DFT results

At the PBEsol level, cubic CaCu4In (F-43m, no. 216) (under uniaxial strain of -1.5% in the [001] direction) shows an average volume per atom of 15.1 Å^3/atom. According to HSE06, orthorhombic ScGe (Cmcm, no. 63) (-0.8% isotropic strain within the (001) plane) has an average volume per atom of 18.8 Å^3/atom. According to PET-OMat-S (machine-learned potential), trigonal TaV2SiC4 (P3m1, no. 156) has an average volume per atom of 12.0 Å^3/atom. At the HSE06 level, rhombohedral NiPtF6 (R-3, no. 148) (-0.75% isotropic strain within the (10-10) plane) shows an average volume per atom of 12.4 Å^3/atom. As measured, unstrained NiPtF6 (R-3) has a volume of 12.00 Å³/atom (diffraction). At the PET-OMat-S (machine-learned potential) level, hexagonal ErAl2 (P6/mmm, no. 191) shows an average volume per atom of 20.4 Å^3/atom. At the PET-OMat-S+D3(BJ) (machine-learned potential) level, ZrSnO4 (I-4m2) shows an average volume per atom of 14.3 Å^3/atom. At the PBEsol level, tetragonal EuAgSn3 (I4mm, no. 107) shows an average volume per atom of 26.7 Å^3/atom. According to PBEsol, tetragonal Mn2Fe2Ni (I4mm, no. 107) (under uniaxial strain of -0.5% in the [001] direction) (remark: doubtful) has an average volume per atom of 10.6 Å^3/atom. According to HSE06, orthorhombic MgZn3S3Te (Pmn21, no. 31) has an average volume per atom of 22.7 Å^3/atom. At the vdW-DF3-opt1 level, cubic Zn2Si (Fm-3m, no. 225) shows an average volume per atom of 16.5 Å^3/atom. According to PET-OMAD-S+D3(BJ) (machine-learned potential), rock-salt BaS (Fm-3m, no. 225) has an average volume per atom of 30.7 Å^3/atom. Measurements on it find a volume of 32.58 Å³/atom (diffraction). At the PBEsol level, orthorhombic W2Nb2CN3 (Amm2, no. 38) shows an average volume per atom of 10.4 Å^3/atom.